First-principles data

Task: estimate the GGA-PBEsol result for 2H-SiC in P6_3mc, hexagonal.
Answer: energy of formation -0.27 eV per atom
In experiments on SiC (phase not stated), the formation enthalpy is -65.3 kJ/mol (298 K).

Task: estimate the RPBE result for delta-HfN (remark: without LO-TO splitting).
Answer: top optical phonon 459 cm⁻¹

Task: estimate the PBEsol+U result for CdZnO2 in R3m (+0.5% biaxial strain in the (0001) plane) (remark: doubtful: so small a gap may close between the k-points).
Answer: calculated band gap 0.09 eV

Task: estimate the GGA-PBEsol result for Pt2Co2GeSi3 in Pm, monoclinic (biaxially strained by -1.2% in the (001) plane).
Answer: longest distance from Co to its first shell of neighbours 2.974 Å and strain normal to the (001) plane 1.181 %

Q: What does GGA-PBEsol give for KFe2As2 in I4/mmm, tetragonal (+1% strain along the [100] axis, no transverse cell relaxation)?
A: The net moment is 0.27 μB per atom.

Task: estimate the GGA-PBEsol result for an ultrathin sheet of GeSb2Te4.
Answer: mean distance to the nearest neighbour 2.945 Å, height between the outermost atoms 10.91 Å, lattice constant a 4.184 Å and mean distance from the Sb site to its 6 nearest neighbours 3.054 Å

Q: What does DFT-LDA give for ordered GeS0.25Se0.75 in Pm, monoclinic?
A: The calculated band gap is 0.93 eV.
Experimentally, GeS0.25Se0.75 (alloy, Pnma) has a band gap of 1.27 eV (nanostructure, diffuse reflectance).

Q: What does GGA-PBE give for AuI in P63mc?
A: The volume is 34.8 Å³ per atom.
Experimentally, AuI (P42/ncm) has a volume of 32.48 Å³/atom (diffraction).